HfSeH2 (Pmn2_1), [100] axis strained uniaxially by +2% by LDA -> DOS near E_F (about ±0.2 eV) 0.009 states/eV per atom
CaLiIn5 (P4/mmm) by r²SCAN -> ΔE_f -0.31 eV/atom
Cu2MgGeSe4 (I-42m) by PBEsol -> compression modulus 64 GPa
Sr2Mg2Pd2Sn3Ge (C2) by PBEsol -> V/N 23.4 Å3/atom
PdPtMg2 (I4/mmm) by SCAN+rVV10 -> V/N 15.0 Å3/atom
ordered Sc0.25In0.75N (P-43m) by PBEsol -> ΔE_f -0.41 eV/atom
Ba2AsTaO6 (Fm-3m) by OFR2 -> electron band mass 0.65 m_0
Ba2SiF8 (C2/m) by r²SCAN -> electron band mass 0.60 m_0
wurtzite ZnS (P63mc), -1% biaxial strain in the (10-10) plane by PBEsol on HSE06 bands+SOC -> orientation-averaged electron mobility at room temperature 443.6 cm² V⁻¹ s⁻¹, average electron mobility in the strained plane at room temperature 444.2 cm² V⁻¹ s⁻¹, electron mobility perpendicular to the strained plane at room temperature 442.6 cm² V⁻¹ s⁻¹, orientation-averaged mobility of holes at room temperature 50.80 cm² V⁻¹ s⁻¹, ⟨μ_h⟩ in the strained plane (300 K) 60.31 cm² V⁻¹ s⁻¹, μ_p normal to the strained plane at room temperature 31.77 cm² V⁻¹ s⁻¹ [observed: unstrained ZnS (cubic, F-43m): hole mobility 0.001 m²/(V s) (298 K); unstrained ZnS (phase not stated): electron mobility 180 cm²/(V s) (300 K, high-purity)]
Bi2Sr2Ba2O (I4/mmm) by PBEsol+D3 -> calculated energy gap 0.56 eV
Al4PAs3 (P-4m2) by r2SCAN+D3(BJ) -> hole eff. mass (directional harmonic avg.) 0.290 m_0
wurtzite-derived Mg2SbN3 (Cmc2_1), [001] axis strained uniaxially by -2.4% by r²SCAN -> cell length a 10.33 angstrom, b lattice parameter 5.931 angstrom, lattice constant c 5.229 angstrom, mass density 4.405 g/cm³, mean distance to the closest neighbouring atom 2.005 angstrom, minimum distance from N to its nearest neighbors 1.954 angstrom
MnV2 (I4/mmm), (110) biaxial strain, ε_∥ = -1.5%, ε_⊥ = 0 by LDA -> DOS near E_F (about ±0.2 eV) 0.455 states/eV per atom, average band velocity magnitude at E_F 5.731 10⁵ m/s, strain energy per atom 9.623 meV per atom, average in-plane normal stress (+ tensile, − compressive) -9.197 GPa
AlNbHf2 (P4/mmm) by PBEsol -> V/N 18.8 Å3/atom
Rh7Ti (Fm-3m), (001) plane strained biaxially by +3% by PET-MAD-S 1.6 (machine-learned potential) -> strain energy per atom 25.21 meV per atom, average in-plane normal stress (+ tensile, − compressive) 9.180 GPa
La2AsTe (C2/m) by LDA -> DOS near E_F (about ±0.4 eV) 0.471 states/eV per atom
Mo3Ta4 (R-3m) by MACE-MPA-0 (machine-learned potential) -> compression modulus 264 GPa
Mg3CuGa3Ge2 (P-62m) by PBEsol -> lowest zone-center optical phonon frequency (negative if imaginary) 75.34 cm^-1, 300 K lattice-scattering resistivity in the basal plane 18.11 μΩ cm, phonon contribution to the c-axis resistivity at room temperature 13.84 μΩ cm, electron-phonon coupling strength λ 0.462, electronic mean free path at room temperature 9.411 nm
bixbyite-type Al2O3 by r²SCAN (remark: without LO-TO splitting) -> highest phonon wavenumber at q = 0 (without LO–TO splitting) 824 cm^-1 [observed: Al2O3 (corundum, R-3c): highest zone-centre phonon 751 cm⁻¹ (ceramic, Raman backscattering)]
Al4GaN2As3 (I-4m2), using the GaAl4N2P3 cell parameters by PET-OMat-S (machine-learned potential) -> lowest zone-center optical phonon frequency (negative if imaginary) 67.30 cm^-1
Zn2Ni6N (P4/mmm) by PBEsol -> DOS near E_F (about ±0.2 eV) 0.716 states/eV per atom, shear modulus (VRH average) 81.68 GPa, polycrystalline Young's modulus (Hill) 216.4 GPa, elastic stiffness c11 339.6 GPa, elastic stiffness c12 136.6 GPa, elastic stiffness c13 166.0 GPa
Al2Ag2Se3Te (C2), (001) plane strained biaxially by -1% by PBEsol -> strain energy per atom 1.090 meV per atom, average in-plane normal stress (+ tensile, − compressive) -0.688 GPa
ordered Rb0.5Li0.5F (Cmcm) by r²SCAN (remark: doubtful) -> hole eff. mass (directional harmonic avg.) 3.624 m_0
Tl2NaKI4 (P2/m), [100] axis strained uniaxially by -1.5% by GW (G0W0 from r2SCAN) -> calculated E_g^dir 4.488 eV
Ca2CN2I2 (C2/m) by vdW-DF-C09 (remark: without LO-TO splitting) -> highest phonon wavenumber at q = 0 (without LO–TO splitting) 2010 cm^-1
Al6Cu2RuFe3 (I4mm) by r²SCAN -> mass density 6.098 g/cm³, mean distance to the closest neighbouring atom 2.509 angstrom, cell length a 4.209 angstrom, lattice constant c 17.14 angstrom, mean nearest-neighbour (NN) distance of iron for a coordination number of 14 2.696 angstrom, mean nearest-neighbour (NN) distance of ruthenium for a coordination number of 14 2.705 angstrom
CuRhMo2 (P4/mmm) by PBEsol -> DOS near E_F (about ±0.2 eV) 1.007 states/eV per atom, average band velocity magnitude at E_F 3.674 10⁵ m/s, shear modulus (VRH average) 94.36 GPa, polycrystalline Young's modulus (Hill) 252.4 GPa, elastic stiffness c11 322.5 GPa, elastic stiffness c12 247.4 GPa
PbGe2Te3 (Cm) by r²SCAN -> v_t (polycrystal) 1.589 km s⁻¹, θ_D^el 166.8 K
ordered In0.5Al0.5N (R-3m) by r2SCAN0 -> calculated E_g^dir 4.690 eV [observed: In0.5Al0.5N (alloy, wurtzite, P63mc): optical gap 2.56 eV (film, sputtered on sapphire, degenerate n-type 10^20-10^21 cm-3, Burstein-Moss shifted)]
KGaSe2 (C2/c), +2.4% biaxial strain in the (001) plane, other dimensions held by HSE06 -> calculated E_g^dir 3.399 eV
GaCsPH (P3m1) by PBEsol -> calculated E_g^dir 1.351 eV
anti-Ruddlesden–Popper Ca4As2O by PBEsol -> lowest zone-center optical phonon frequency (negative if imaginary) 103.8 cm^-1